MnSnCl6 (P312), on the lattice of MgSnCl6; mTASK; net magnetic moment 0.6 μB/atom
Co4Cu3Pd (P-6m2); OFR2; density of states within about 0.2 eV of the Fermi level 0.802 states/eV per atom; spin polarisation near the Fermi level -62.67 %; largest spin moment on one atom 1.782 μB
B2 PdCu (Pm-3m); DFT-r2SCAN; volume 13 Å³/atom; vs lab value: volume = 13.34 Å³/atom (diffraction)
Cu2S2Sr (I4/mmm); PBEsol+D3; bulk modulus 86 GPa
Al4Co2Ir (R-3m); DFT-PBEsol; bulk modulus 166 GPa
BiIrTi6 (Pm-3); DFT-PBEsol; density of states within about 0.2 eV of the Fermi level 1.129 states/eV per atom; shear modulus (Hill average) 50.91 GPa; Young's modulus (Hill average) 136.8 GPa; elastic constant C11 235.5 GPa; elastic constant C12 101.2 GPa; elastic constant C44 42.25 GPa
PdGe (palladium monogermanide) (Cmcm), at the lattice parameters of PdSb; DFT-PBEsol; transverse speed of sound in a polycrystal 1.707 km/s; elastic Debye temperature 208.2 K; vs lab value: unstrained PdGe (orthorhombic MnP-type, Pnma): Debye temperature = 299 K (ceramic, calorimetric, low-temperature specific heat fit below 6 K)
Ti4InSnC2 (P-6m2); HSEsol; elastic constant C33 304.1 GPa; elastic constant C44 112.2 GPa; Poisson's ratio (Hill average) 0.202; longitudinal speed of sound in a polycrystal 6.958 km/s; transverse speed of sound in a polycrystal 4.251 km/s; elastic Debye temperature 574.5 K
Cu3P (copper(I) phosphide) (Pm-3m); DFT-PBEsol; volume 20 Å³/atom; vs lab value: Cu3P (P63cm): volume = 12.61 Å³/atom (diffraction)
V3GaC (Cmcm), at 3 GPa; DFT-r2SCAN; longest distance from C to its first shell of neighbours 2.019 Å; change in volume -1.510 %
GeO2 (germanium dioxide) (I4/m); DFT-HSE06; calculated smallest direct gap 4.920 eV; vs lab value: GeO2 (rutile, P42/mnm): band gap = 4.68 eV (10 K, optical absorption)
N4NbO2TaY2 (Pm); DFT-HSE06; lattice constant a 5.783 Å; lattice constant b 3.640 Å; lattice constant c 6.145 Å; density 6.928 g/cm³; mean distance to the nearest neighbour 2.018 Å; β of the conventional cell 90.26 °
AgCNO (P2_1/m); r²SCAN+D3(BJ); lattice constant a 3.286 Å; lattice constant b 6.137 Å; lattice constant c 5.596 Å; density 4.416 g/cm³; mean distance to the nearest neighbour 1.425 Å; β of the conventional cell 92.70 °; vs lab value: a = 5.474, b = 6.378, c = 3.417 Å (neutron powder diffraction, on the paper's own axes), density = 4.09 g/cm³ (cyanate)
Ni2PdSc3 (P4/mmm); vdW-DF3-opt1; volume 16 Å³/atom
FeRe (C2/m); DFT-r2SCAN; volume 12 Å³/atom
Cs2NbS4V (P-6m2); DFT-r2SCAN; formation energy -1.2 eV/atom
C8H6N2O2S4 (P-1), under 1.5 GPa; HSEsol; mean electron effective mass 0.84 m_e
IrLiS2 (P-3m1); TM; volume 15 Å³/atom
AsBeK4P (R3m); DFT-PBEsol; lowest optical phonon at the zone centre (negative if imaginary) 46.91 cm⁻¹
AgAl8IrNi2Rh4 (Imm2); vdW-DF-cx (remark: doubtful: it includes the strain energy of another functional's geometry); formation energy -0.8 eV/atom
Cd15Pt (P-6m2); PET-OMAD-S (machine-learned potential); lowest optical phonon at the zone centre (negative if imaginary) 38.31 cm⁻¹
NiO6SrTe (P312); MACE-MPA-0+D3(BJ) (machine-learned potential); elastic constant C44 37.33 GPa; Poisson's ratio (Hill average) 0.311; longitudinal speed of sound in a polycrystal 5.565 km/s; transverse speed of sound in a polycrystal 2.913 km/s; elastic Debye temperature 409.1 K
Co3FeGe (Cmcm), under 4 GPa; vdW-DF2; net magnetic moment 1.3 μB/atom
CsI3Li2 (P-4m2); r²SCAN+SOC; hole mass (harmonic mean over directions) 0.982 m_e
Nb2Rh2SbTl (I-42d); MS0; calculated band gap 0.7 eV
MnS (manganese sulfide) (P6_3mc); LDA+SOC (remark: not the ground state); net magnetic moment 2.5 μB/atom
Ag2Zn3Tl3 (R32); DFT-PBEsol; formation energy 0.2 eV/atom
MnRh3Sc2 (Cmmm); DFT-r2SCAN (remark: doubtful: it includes the strain energy of another functional's geometry); formation energy -0.9 eV/atom
Rb2LaYTe4 (P2/m); HSEsol; calculated smallest direct gap 2.073 eV; hole mass (harmonic mean over directions) 0.396 m_e
Ba3Sc4O9 (R-3), -2% biaxial strain in the (0001) plane; rigid-ion Morse (force field); volume 14 Å³/atom
α-quartz silica (P3_221), shear strain of +2.4% between the [11-20] and [0001] directions; HSE06+BSE; binding energy of the lowest direct exciton 1.234 eV; reflectance at 589 nm 5.257 %; refractive index at 589 nm 1.595; vs lab value: unstrained SiO2 (quartz, P3121): refractive index = 1.544 (optical frequencies); unstrained SiO2 (α-quartz, P3121): exciton binding energy = 0.6 eV (single crystal, approximate, absorption edge minus first exciton peak)
CdO6Pb3Zn2 (Cmm2); r²SCAN+rVV10; formation energy -1.2 eV/atom